DFT results

DFT (PBEsol) run on Mn2P (space group P-62m) finished: formation energy per atom = -0.59 eV/atom
DFT (PBE) run on Tm3MnRu (space group P63/m) finished: formation energy per atom = 0.02 eV/atom
DFT (PBEsol) run on ScInN2 (space group P4/mmm) finished: arithmetic mean of the Voigt and Reuss shear moduli = 120.8 GPa, modulus of elasticity (Hill average) = 300.2 GPa, second-order elastic constant C11 = 381.7 GPa, second-order elastic constant C12 = 83.46 GPa, second-order elastic constant C13 = 127.2 GPa
optB88-vdW run on PtSe₄Ta (space group C2/c, monoclinic) (remark: doubtful: it includes the strain energy of another functional's geometry) finished: formation energy per atom = -0.51 eV/atom
DFT (PBEsol) run on Au₄InSb (space group R3, rhombohedral) finished: formation energy per atom = -0.05 eV/atom
rVV10 run on C₃GeSnTi₃ (space group P3m1, trigonal), on the lattice of GeNb3C3Sn finished: average DOS within approximately ±0.2 eV of the Fermi level = 0.412 states/eV per atom
PW91 run on 2H-gallium antimonide finished: volume per atom = 29.9 Å3/atom
BLYP run on B2AsSb (space group R3m), on the lattice of B2PSb finished: hole effective mass (harmonic mean over directions) = 0.235 m₀
EAM (force field) run on Co₃Fe₄Pd (space group Cmmm, orthorhombic) finished: B_0 = 186 GPa
DFT (r2SCAN) run on Ag3Cu4Al3 (space group P3m1), +4.5% biaxial strain in the (0001) plane finished: volume per atom = 15.1 Å3/atom
SCAN run on rock-salt InN (space group Fm-3m) finished: volume per atom = 12.5 Å3/atom [expt.: InN (P63mc): volume = 15.39 Å³/atom (diffraction)]
DFT (PBE) run on Hf₃O₈Si (space group C2/m, monoclinic) finished: m_e* = 0.68 m₀
DFT (r2SCAN) run on MoReSe₄, freestanding sheet, on the lattice of MoReS4 finished: work function Φ = 4.35 eV
DFT (PBEsol) run on PbF2 (space group P41212), on the lattice of SnF2 finished: static relative permittivity = 20.3 [expt.: unstrained PbF2 (fluorite, Fm-3m): static permittivity = 29 (single crystal, 298 K)]
vdW-DF-cx run on W2Co2CuAl3 (space group Pmmm), +0.75% biaxial strain in the (100) plane finished: average DOS within approximately ±0.2 eV of the Fermi level = 0.797 states/eV per atom
DFT (PBE) run on HfO₆Pb₂Ti (space group P4mm, tetragonal) finished: mass per unit volume = 8.807 g/cm3, average nearest-neighbor distance = 2.058 Å, a = 5.685 Å, unit-cell edge length c = 4.298 Å, minimum pair distance r_min around Pb sites = 2.554 Å
DFT (LDA) run on ordered Zr₀.₇₅Hf₀.₂₅O₂ (space group P4/mmm, tetragonal), at 6 GPa finished: volume per atom = 10.3 Å3/atom
TASK run on Al₂InP₃ (space group P3m1, trigonal), at 8 GPa finished: calculated lowest direct bandgap = 3.419 eV
GFN1-xTB (tight binding) run on delta-titanium nitride, +1.5% biaxial strain in the (110) plane finished: minimum optical phonon frequency ω_min at the Γ point (imaginary modes negative) = 245.6 cm^-1
DFT (PBEsol) run on InLi₂Sb (space group P4/mmm, tetragonal) finished: minimum optical phonon frequency ω_min at the Γ point (imaginary modes negative) = 70.24 cm^-1
DFT (PBEsol) run on NaNi₄Si₂Y (space group P6̄m2, hexagonal) finished: mass per unit volume = 5.184 g/cm3, average nearest-neighbor distance = 2.434 Å, a = 3.935 Å, unit-cell edge length c = 9.623 Å, average distance from the Y site to its 14 nearest neighbors = 3.038 Å
DFT (PBEsol) run on PdH (space group Fm-3m), +1.6% biaxial strain in the (001) plane, other dimensions held finished: average DOS within approximately ±0.2 eV of the Fermi level = 0.242 states/eV per atom, mean carrier speed at the Fermi energy = 7.538 10⁵ m/s, strain energy E_s = 5.133 meV per atom, avg. in-plane stress (+ = tension) = 6.176 GPa
DFT (LDA) run on ordered InSb₀.₇₅P₀.₂₅ (space group P4̄3m, cubic) finished: arithmetic mean of the Voigt and Reuss shear moduli = 24.11 GPa, modulus of elasticity (Hill average) = 62.50 GPa, second-order elastic constant C11 = 73.18 GPa, second-order elastic constant C12 = 40.11 GPa, second-order elastic constant C44 = 31.04 GPa, isotropic Poisson ratio (VRH) = 0.296
DFT (PBE) run on Al (aluminum) (space group Fm3̄m, cubic) finished: volume per atom = 16.5 Å3/atom [expt.: volume = 16.41 Å³/atom (diffraction)]
DFT (PBE) run on GePdPt₃Si₃ (space group Pm, monoclinic), -1.5% biaxial strain in the (010) plane finished: average DOS within approximately ±0.2 eV of the Fermi level = 0.246 states/eV per atom, strain energy E_s = 4.549 meV per atom, avg. in-plane stress (+ = tension) = -3.104 GPa
Tersoff (force field) run on ordered Ge₀.₃₇₅Si₀.₆₂₅ (space group Amm2, orthorhombic), +1% biaxial strain in the (100) plane finished: volume per atom = 21.3 Å3/atom
r2SCAN+D3(BJ) run on ordered InSe₀.₇₅S₀.₂₅ (space group P3m1, trigonal) finished: formation energy per atom = -0.68 eV/atom
MACE-MPA-0 (machine-learned potential) run on ordered Ge₁.₅Si₁.₅N₄ (space group Imm2, orthorhombic) finished: volume per atom = 9.2 Å3/atom
DFT (LDA) run on Cd₃PSb (space group Cmme, orthorhombic) finished: average DOS within approximately ±0.2 eV of the Fermi level = 0.292 states/eV per atom
DFT (LDA) run on As₂Pt₂Sr (space group P4/nmm, tetragonal) finished: calculated E_g = 0.00 eV [expt.: band gap = 0 eV (CaBe2Ge2 type, a metal, no gap)]
PET-OMat-S (machine-learned potential) run on B3 zinc oxide, -4.5% biaxial strain in the (110) plane finished: strain energy E_s = 31.17 meV per atom, avg. in-plane stress (+ = tension) = -8.836 GPa
PET-MAD-S 1.6+D3(BJ) (machine-learned potential) run on LaTaO₄ (lanthanum tantalate) (space group Cmc2₁, orthorhombic), +2.4% shear strain between [100] and [010] finished: strain energy E_s = 1.391 meV per atom, τ_shear = 1.351 GPa